DFT results

Formula & Symmetry & Case & Method & Remark & Magnetic moment [μB per atom] & experimental value \\
\hline
YLuCr$_2$O$_8$ & I$\bar{4}$m2, #119 & 1 + 1 superlattice & DFT (r2SCAN) & - & 0.2 & - \\
MoCo$_3$Pt$_4$ & I4/mmm, #139 & - & TASK & doubtful & 0.8 & - \\
UBiTe & P4/nmm & - & DFT-PBEsol & - & 0.9 & saturation moment per atom = 0.7333 μB (single crystal, along c, 2 K, VSM magnetisation against field) \\
Mo$_3$MnInSnC$_2$ & P3m1, #156 & 1 + 1 superlattice & DFT-PBEsol & - & 0.1 & - \\